First-principles data

orthorhombic KMn2GaO6 (Cmcm); r2SCAN+U; cell volume per atom 14 Å3/atom
tetragonal K2Na3Te3 (I4/m); r2SCAN+rVV10; cell volume per atom 32 Å3/atom
trigonal Cs2Sr2U2O9 (P-3m1); DFT-r2SCAN; cell volume per atom 18 Å3/atom
orthorhombic K2NiO3 (Cmcm); r2SCAN+rVV10; cell volume per atom 14 Å3/atom
tetragonal RaCu2S2 (I4/mmm); DFT-r2SCAN; cell volume per atom 20 Å3/atom
tetragonal Os4Be2Si3 (I4mm); DFT-r2SCAN; cell volume per atom 12 Å3/atom
hexagonal BaV6O11 (P63/mmc); DFT-r2SCAN; cell volume per atom 11 Å3/atom
rhombohedral zinc chloride (R-3m); r2SCAN+rVV10; cell volume per atom 21 Å3/atom; vs experimental value: ZnCl2 (P21/c): volume 25.10 Å³/atom (diffraction)
monoclinic Sr2Os3B5 (C2); DFT-PBE; cell volume per atom 15 Å3/atom
tetragonal ordered Cs0.2K0.8Cl (I4/mmm); r2SCAN+rVV10; cell volume per atom 33 Å3/atom
monoclinic Ca3MgB16O28 (Pm); DFT-r2SCAN; cell volume per atom 8 Å3/atom
Ba2InNbO6 (Fm-3m); DFT-r2SCAN; cell volume per atom 14 Å3/atom
triclinic La6PdI10 (P-1); r2SCAN+rVV10; cell volume per atom 42 Å3/atom
tetragonal LiCuTe (P4/nmm); DFT-r2SCAN; cell volume per atom 19 Å3/atom
tetragonal Ca7Fe2O10 (I4/mmm); r2SCAN+U; cell volume per atom 14 Å3/atom
LiZnSb (F-43m); DFT-r2SCAN; cell volume per atom 20 Å3/atom
rhombohedral bismuth oxysulfide (R-3); r2SCAN+D4; cell volume per atom 20 Å3/atom
tetragonal UNiBi2 (P4/nmm); DFT-r2SCAN; cell volume per atom 24 Å3/atom
Mn2Al2O7 (C2/m); r2SCAN+U; cell volume per atom 10 Å3/atom
tetragonal Li3Mg2Ru10Si5 (I4/mmm); DFT-r2SCAN; cell volume per atom 12 Å3/atom
Rb3Cu3P2 (R-3m); DFT-r2SCAN; cell volume per atom 26 Å3/atom
monoclinic RbCoO2 (C2); r2SCAN+U; cell volume per atom 16 Å3/atom
cubic Na2Cd2O3 (F-43m); r2SCAN+U; cell volume per atom 15 Å3/atom
orthorhombic HgSnF8 (Cmmm); optB86b-vdW; cell volume per atom 15 Å3/atom